First-principles data

rock-salt CaTe, (111) plane strained biaxially by -1% | GGA-PBEsol | bulk modulus B 43 GPa [lab value: CaTe (Fm-3m): bulk modulus = 41.8 GPa (high-pressure X-ray diffraction)]
Zr2HfN3 [P-3m1, #164] | GGA-PBEsol | c-axis resistivity–mean free path product 7.986 10⁻¹⁶ Ω m² | polycrystalline Poisson's ratio ν (Hill average) 0.249 | aggregate compressional wave velocity V_P 7.180 km/s | speed of sound (shear waves, polycrystal) 4.150 km/s | Debye temperature derived from elastic moduli 604.8 K
AlBN2 [P-4m2, #115] | GGA-PBEsol (remark: without LO-TO splitting) | highest phonon wavenumber at q = 0 (without LO–TO splitting) 939 cm^-1
NbZr2HfN4 [I-4m2, #119] | r²SCAN | heat of formation -1.72 eV/atom